Calculated properties

| compound | space group | system | theory | remark | result | experimental value |
|---|---|---|---|---|---|---|
| NbFeP | Pnma, #62 | - | OFR2 | - | electronic DOS in a window of about ±0.4 eV centered on the Fermi energy 0.478 states/eV per atom | - |
| Al2PAs | P-6m2 | S substituting for As, 1 in 9 | TM | doubtful | electronic DOS in a window of about ±0.4 eV centered on the Fermi energy 0.119 states/eV per atom | - |
| MnIrSi2 | C2/m | - | r²SCAN | - | electronic DOS in a window of about ±0.4 eV centered on the Fermi energy 0.195 states/eV per atom; Voigt–Reuss–Hill shear modulus 107.1 GPa; Young's modulus E in the Hill approximation 283.6 GPa; ν$_{VRH}$ 0.324; v$_{L}$ (polycrystal) 6.215 km/s; aggregate shear-wave velocity V$_{S}$ 3.175 km/s | - |
| Y$_{6}$Rh$_{4}$Zn$_{5}$Au | Amm2, #38 | - | GGA-PBEsol | - | electronic DOS in a window of about ±0.4 eV centered on the Fermi energy 0.721 states/eV per atom | - |
| GaBAl$_{6}$N$_{4}$As$_{4}$ | P1, #1 | - | vdW-DF-cx | - | electronic DOS in a window of about ±0.4 eV centered on the Fermi energy 0.046 states/eV per atom | - |
| Hf$_{3}$ZnO | Cmcm, #63 | - | HSE | - | electronic DOS in a window of about ±0.4 eV centered on the Fermi energy 0.407 states/eV per atom | - |
| Y2HfPt3Si4 | P-4m2 | - | TM | - | electronic DOS in a window of about ±0.4 eV centered on the Fermi energy 0.342 states/eV per atom | - |
| CrMoPt$_{6}$ | P$\bar{6}$m2, #187 | - | r2SCAN+rVV10 | - | electronic DOS in a window of about ±0.4 eV centered on the Fermi energy 1.019 states/eV per atom; spin polarisation of the electronic states near the Fermi level 27.32 %; largest on-site spin moment 3.323 Bohr magnetons; E$_{mix}$ (ref. MoPt$_{3}$ and CrPt$_{3}$, both P63/mmc) -19.99 meV/atom | - |
| ordered HfTa$_{1.5}$Nb$_{1.5}$C$_{4}$ | C2/m, #12 | substitutional Zr on the Hf site, 1 out of 4 | HSE | - | electronic DOS in a window of about ±0.4 eV centered on the Fermi energy 0.259 states/eV per atom | - |
| LaRhNiP$_{2}$ | Cmme, #67 | substitutional Al on the Ni site, 1 out of 6 | GGA-PBEsol | - | electronic DOS in a window of about ±0.4 eV centered on the Fermi energy 0.581 states/eV per atom | - |
| C14 TaCo$_{2}$ | - | - | GGA-PBEsol | - | electronic DOS in a window of about ±0.4 eV centered on the Fermi energy 1.414 states/eV per atom; largest on-site spin moment 0.000 Bohr magnetons; spin polarisation of the electronic states near the Fermi level -0.21 % | - |
| Mn$_{2}$AgSnSe$_{4}$ | I$\bar{4}$2m, #121 | - | DFT-LDA | - | electronic DOS in a window of about ±0.4 eV centered on the Fermi energy 0.331 states/eV per atom; largest on-site spin moment 4.270 Bohr magnetons | - |
| W2V2S7Se | P3m1 | - | HSE06+D3(BJ) | - | electronic DOS in a window of about ±0.4 eV centered on the Fermi energy 0.036 states/eV per atom; spin polarisation of the electronic states near the Fermi level 17.10 %; largest on-site spin moment 1.092 Bohr magnetons | - |
| Ba$_{3}$InSb$_{2}$O$_{9}$ | P$\bar{3}$m1, #164 | - | MS-PBEl | - | electronic DOS in a window of about ±0.4 eV centered on the Fermi energy 0.053 states/eV per atom | - |
| Mg$_{4}$YPt$_{5}$ | P4/mmm, #123 | neutral antisite Pt on the Mg sublattice (10-fold site), calculated in a cell of 40 atoms | GGA-PBEsol | - | electronic DOS in a window of about ±0.4 eV centered on the Fermi energy 0.340 states/eV per atom | - |
| low-temperature orthorhombic La$_{2}$NiO$_{4}$ | - | - | PBEsol+U | - | electronic DOS in a window of about ±0.4 eV centered on the Fermi energy 0.270 states/eV per atom; spin polarisation of the electronic states near the Fermi level -43.84 %; largest on-site spin moment 0.506 Bohr magnetons | ordered moment = 1.7 μB (for Ni, roughly, by neutron diffraction) |